Calculated properties

We ran WC on Ga4TeS3Se2 (Cm, no. 8) and found that its V/N is 26.7 Å³ per atom.
We ran HSE on Ta3Ir5 (Amm2) (at 12 GPa) and found that its V/N is 14.7 Å³ per atom.
When Hf2AuC (R3m, no. 160) is calculated with PET-OMAD-S (machine-learned potential), the V/N is 16.0 Å³ per atom.
We ran BLYP on MgCdTeS (Pm, no. 6) and found that its V/N is 32.5 Å³ per atom.
We ran GGA-PBEsol on YCoAl2 (Cmcm, no. 63) (+1.5% uniaxial strain along [100]) and found that its V/N is 17.2 Å³ per atom.
We ran MACE-MPA-0 (machine-learned potential) on HfNbRuZn (I4/mmm, no. 139) (remark: doubtful: it relaxed to a cell whose proportions differ from the given one's by over 8%) and found that its V/N is 16.7 Å³ per atom.
When RuNi3Al4 (P4/mmm, no. 123) is calculated with HISS, the V/N is 12.0 Å³ per atom.
We ran r2SCAN+SOC on LaYPtPd (Amm2) and found that its V/N is 23.7 Å³ per atom.
We ran r²SCAN on CuCoS2 (P2_1/m, no. 11) and found that its V/N is 16.0 Å³ per atom.
When TaW3 (P4/nmm) is calculated with r²SCAN, the V/N is 16.3 Å³ per atom.
When RbNS3 (R3m, no. 160) is calculated with r²SCAN, the V/N is 26.2 Å³ per atom.
We ran LDA on Ga2PBi (P-4m2, no. 115) and found that its V/N is 24.8 Å³ per atom.
When Zr2VC2N (I4/mmm, no. 139) is calculated with r²SCAN, the V/N is 11.9 Å³ per atom.
We ran r2SCAN+rVV10 on LaNiSb (P6_3/mmc, no. 194) and found that its V/N is 23.5 Å³ per atom.
We ran PET-MAD-S 1.6+D3(BJ) (machine-learned potential) on fluorite-type SrCl2 (Fm-3m) and found that its V/N is 28.0 Å³ per atom. In experiments on it, the volume is 28.23 Å³/atom (diffraction).
When Pt3Ag2Cu (P-3m1) (-1% uniaxial strain along [11-20]) is calculated with HSE12s, the V/N is 15.2 Å³ per atom.
We ran MACE-MPA-0 (machine-learned potential) on Ca2PtGaO6 (R-3) (at 4 GPa) and found that its V/N is 11.5 Å³ per atom.
We ran optB88-vdW on AlB2-type magnesium diboride (P6/mmm, no. 191) and found that its V/N is 9.7 Å³ per atom. Measurements on MgB2 (P6/mmm) find a volume of 9.68 Å³/atom (diffraction).
We ran r²SCAN on Ba3GaO4F (I4/mcm, no. 140) and found that its V/N is 17.0 Å³ per atom.
When TaAl (P-6m2, no. 187) is calculated with HSE, the V/N is 17.1 Å³ per atom.
We ran HSE on Ba2SrAu3O6 (C2/m, no. 12) and found that its V/N is 22.2 Å³ per atom.
We ran GGA-PBEsol on NbN (R3m) and found that its V/N is 10.6 Å³ per atom. When NbN (Fm-3m) is measured, the volume is 10.52 Å³/atom (diffraction).
When Si4GeSn3 (Cmm2, no. 35) is calculated with PET-MAD-S 1.6 (machine-learned potential), the V/N is 25.6 Å³ per atom.
When CaGa2Se2Te2 (Cccm) is calculated with HSE, the V/N is 28.8 Å³ per atom.